* HfZr₂TiO₈ (P2, no. 3), +1.5% shear, axes [010] and [001]: DFT (r2SCAN) mean electron mass 0.94 m_e
* KNbSe₂ (P6₃/mmc, no. 194), (0001) biaxial strain, ε∥ = -3%, ε⊥ = 0: GW (G0W0 from PBE) calculated smallest direct gap 1.726 eV
* Rh₂ZnGe₃ (Fmm2, no. 42), cell parameters taken from Rh₂CdGe₃: AM05 density of states within about 0.2 eV of the Fermi level 0.449 states/eV per atom
* TaNb₂C₃ (Cmmm, no. 65), cell parameters taken from TaNb₂N₃: DFT (PBE) calculated band gap 0.00 eV
* RbAu₃O₂ (P3̄m1, no. 164): PBE0 calculated smallest direct gap 3.691 eV
* Ga3V3N8 (P-6), +1.6% uniaxial strain along [11-20]: DFT (PBE) (remark: doubtful: it includes the strain energy of another functional's geometry) energy relative to the unstrained cell -1.769 meV/atom
* LaCu₂ (P6/mmm, no. 191): MACE-MPA-0 (machine-learned potential) (remark: without LO-TO splitting) top optical phonon 171 cm-1
* HfVN₂ (Pmmn, no. 59): DFT (r2SCAN) (remark: without LO-TO splitting) top optical phonon 682 cm-1
* GaInO₃ (R32, no. 155), -1.5% strain applied along the [0001] axis: DFT (r2SCAN) volume 11.1 Å³/atom; vs experiment: unstrained GaInO3 (P63/mmc): volume = 11.42 Å³/atom (diffraction)
* AlBN2, sheet: DFT-LDA mean in-plane Young's modulus of the sheet 154.7 N/m
* tungsten disulfide (P6₃/mmc, no. 194), (0001) in-plane biaxial strain of +3.6%: PET-OMat-S+D3(BJ) (machine-learned potential) energy relative to the unstrained cell 36.90 meV/atom, mean in-plane stress, positive in tension 8.942 GPa
* magnesium metasilicate (Cm, no. 8), pressure: 2.5 GPa: HSE06@PBE calculated band gap 3.83 eV; vs experiment: MgSiO3 (enstatite, Pbca) at ambient pressure: band gap = 8.8 eV (300 K, normal-incidence specular reflectance)